Cu4OSe (#215)
functional: MACE-MPA-0 (machine-learned potential)
lowest optical phonon at the zone centre (negative if imaginary): -59.79 cm⁻¹

KInSe2 (I-42d)
functional: MACE-MPA-0 (machine-learned potential)
highest zone-centre vibration of the computed cell: 206.2 cm⁻¹

fcc Al(1 1 1), 14.0 Å film
functional: LDA
remark: doubtful: it includes the strain energy of another functional's geometry
surface energy: 0.99 J/m2
lab value: Al (Fm-3m): mean surface energy 1.14 J/m² (in ultra high vacuum or helium)

O3-NaCoO2 (R-3m), (11-20) surface, 5.9 Å film
functional: revPBE
remark: doubtful: it includes the strain energy of another functional's geometry
surface energy: 1.39 J/m2

GeSb2S4 (#160), substitutional silicon on the antimony site (Si_Sb) (site 1 of 2), 1 in 8
functional: rVV10
lattice constant a: 3.882 Å
lattice constant c: 38.55 Å
mean distance from the doped site to its 6 nearest neighbours: 2.720 Å
change in volume per atom: -1.326 %

HfTaC2(11-20) (#166), 4.8 Å film
functional: r2SCAN
work function: 3.86 eV

InGaAl2P3As (Pm)
functional: PET-OMat-S+D3(BJ) (machine-learned potential)
energy of mixing from Ga2Al2P3As and In2Al2P3As in the Pm structure: 1.421 meV/atom

tetragonal LaVO4 (I41/amd), Zr substituting for V, 1 in 6
functional: PBE
computed widest gap near the Fermi level: 2.975 eV
computed gap between filled and empty levels: 0.000 eV
lab value: LaVO4 (P21/c): optical gap 3.4 eV (roughly, from a Tauc plot that assumes an indirect gap, at room temperature, by diffuse reflectance, on a polycrystal)

ZnI2, S substituting for I in a sheet, 1 in 24
functional: HSE06
electron affinity: 5.28 eV

hexagonal close-packed Zn
functional: PET-OMAD-S (machine-learned potential)
elastic constant C44: 23.05 GPa
Poisson's ratio (Hill average): 0.346
longitudinal speed of sound in a polycrystal: 3.906 km/s
transverse speed of sound in a polycrystal: 1.896 km/s
elastic Debye temperature: 262.2 K
lab value: C44 38.3 GPa (hcp, single crystal, 298 K), Poisson's ratio 0.25 (rolled), longitudinal speed of sound 4200 m/s, or 4.2 km/s (typical value), transverse speed of sound 2.41 km/s (293 K, isotropic solid), Debye temperature 329 K (compiled low-temperature limit)

cubic RbMnF3
functional: PBE
remark: not the ground state
bulk modulus: 61 GPa
lab value: bulk modulus 68 GPa (cubic perovskite, adiabatic)

MnP-type PtGe (Pnma), (100) surface, 5.8 Å film
functional: PBE
mean distance to the nearest neighbour: 2.499 Å
distance between the film's outermost nuclei: 4.925 Å
shortest distance between two atoms: 2.492 Å

PbFCl-type CaFCl, neutral chlorine self-interstitial (Cl_i), 48-atom cell
functional: PBE
net spin moment of the cell: 1 μB
largest spin moment on one atom: 0.345 μB

In5P2As3 (#160)
functional: PET-MAD-S 1.6+D3(BJ) (machine-learned potential)
bulk modulus: 61 GPa

AlGa3P4 (#215), substitutional iron on the aluminum site (Fe_Al), 1 in 4
functional: PBEsol
remark: doubtful: the moment doesn't fit the electron count, so bands are partly filled on this k-mesh
net spin moment of the cell: 3.888 μB
largest spin moment on one atom: 2.829 μB

InAl2PAs2(1 0 0) (#44), 4.1 Å film
functional: HSE06
electron affinity: 3.40 eV

LiIO3(10-10) (#173), 4.7 Å film
functional: PBEsol
surface energy: 0.29 J/m2

Cu2Al3 (#139)
functional: PBEsol
density of states within about 0.2 eV of the Fermi level: 0.337 states/eV per atom

AlGa3N2As2 (#42)
functional: SevenNet-0 (machine-learned potential)
energy of mixing from Ga2NAs and Al2NAs in the P-4m2 structure: -4.891 meV/atom

PtPdSi2 (#99), substitutional arsenic on the silicon site (As_Si) (next to 4 Pd and 2 Pt), 1 in 16
functional: r2SCAN
density of states within about 0.4 eV of the Fermi level: 0.246 states/eV per atom

cubic diamond (C), (1 1 0) surface, 3.8 Å film, hydrogen-capped
functional: r2SCAN
computed band gap: 3.21 eV
lab value: bulk C (diamond, Fd-3m): band gap 5.47 eV (300 K)

ScHfZr2N (#36)
functional: PBEsol
remark: doubtful: the average over energy may be far from the value at the Fermi level itself, and can even change the other way
density of states within about 0.4 eV of the Fermi level: 0.692 states/eV per atom

Ga2AsN(0 1 0) (#8), 16.0 Å film
functional: HSE06@PBE
computed smallest direct gap: 1.909 eV

Mo2As2O(0001) (#166), 18.9 Å film
functional: r2SCAN
density of states within about 0.2 eV of the Fermi level: 0.801 states/eV per atom

HfVSe4 (#10)
functional: LDA
density of states within about 0.2 eV of the Fermi level: 0.528 states/eV per atom
spin polarisation near the Fermi level: 67.49 %
largest spin moment on one atom: 1.160 μB

SbTe (#164), substitutional arsenic on the antimony site (As_Sb) (site 1 of 3), 16.7% As
functional: vdW-DF-C09
computed gap between filled and empty levels: 0.030 eV

Co4HfZrSi4 (#12)
functional: PBE
remark: without LO-TO splitting
top optical phonon: 507 cm-1

H2FeO2 (#164)
functional: LDA+U
largest spin moment on one atom: 3.610 μB
lab value: ordered moment 3.5 μB (for Fe, 10 K, neutron powder diffraction)

TiO2-II(1 0 0) (#60), 4.5 Å film
functional: HSEsol
electron affinity: 4.36 eV
lab value: TiO2 (phase not stated): electron affinity 4 eV

PdNb2O3S3 (Cm), neutral O vacancy (site 2 of 3), 27-atom cell
functional: r2SCAN+D3(BJ)
mean outward shift of the defect site's first shell of neighbours: -0.031 Å
largest shift of a host atom: 0.307 Å

Bi2Sb2Se3Te3(0 1 0) (#12), 6.3 Å film
functional: PBEsol
electron affinity: 4.66 eV

BiSbSeTe2 (#10), 2D sheet, 3 layers
functional: HSE03
electron affinity: 4.46 eV